How well do first-principles methods describe γ-Na2B4O7 (P-1)?

Volume: calculated: r2SCAN 10.12 Å³/atom | measured: 10.14 Å³/atom (298 K, diffraction)